Calculated properties

## Zr3Si3N8 (R-3m)
PET-OMat-S (machine-learned potential) results
remark: without LO-TO splitting
highest Γ-point phonon frequency: 823 cm⁻¹

## VTaO4 (P-4m2, No. 115)
DFT (PBEsol) results
remark: without LO-TO splitting
highest Γ-point phonon frequency: 692 cm⁻¹

## In2BSb3 (I-4m2)
PET-OMat-S (machine-learned potential) results
remark: without LO-TO splitting
highest Γ-point phonon frequency: 439 cm⁻¹

## ZrTiTe4, 2D sheet
r2SCAN+D3(BJ)-ATM results
remark: without LO-TO splitting
highest Γ-point phonon frequency: 253 cm⁻¹

## t-HfO2, biaxially strained by +2.25% in the (001) plane, cell otherwise fixed
PET-OMAD-S (machine-learned potential) results
remark: without LO-TO splitting
highest Γ-point phonon frequency: 619 cm⁻¹
expt.: unstrained HfO2 (P21/c): highest zone-centre phonon 773 cm⁻¹ (Raman scattering)

## Zn2AsBr (R-3m, No. 166)
DFT (PBE) results
remark: without LO-TO splitting
highest Γ-point phonon frequency: 179 cm⁻¹

## AlBN2 (R3m, No. 160), biaxially strained by +2% in the (0001) plane, cell otherwise fixed
SevenNet-l3i5 (machine-learned potential) results
remark: without LO-TO splitting
highest Γ-point phonon frequency: 974 cm⁻¹

## alpha′-Ag3In (Pm-3m), +3% uniaxial strain along [001]
DFT-LDA results
remark: doubtful: the k-mesh, or the interpolation on it, may be too coarse; without LO-TO splitting
highest Γ-point phonon frequency: 177 cm⁻¹

## Pb2ZrTiO6 (Amm2, No. 38)
DFT (PBE) results
remark: without LO-TO splitting
highest Γ-point phonon frequency: 778 cm⁻¹

## TaB (Fm-3m, No. 225)
DFT (PBEsol) results
remark: without LO-TO splitting
highest Γ-point phonon frequency: 602 cm⁻¹

## Nb3W3C5 (Cm, No. 8)
PET-OMat-S (machine-learned potential) results
remark: without LO-TO splitting
highest Γ-point phonon frequency: 707 cm⁻¹

## alpha-GaN, P = 7.5 GPa
GFN1-xTB (tight binding) results
remark: without LO-TO splitting
highest Γ-point phonon frequency: 510 cm⁻¹
expt.: GaN (P63mc) at ambient pressure: highest zone-centre phonon 692 cm⁻¹ (300 K, inelastic x-ray scattering)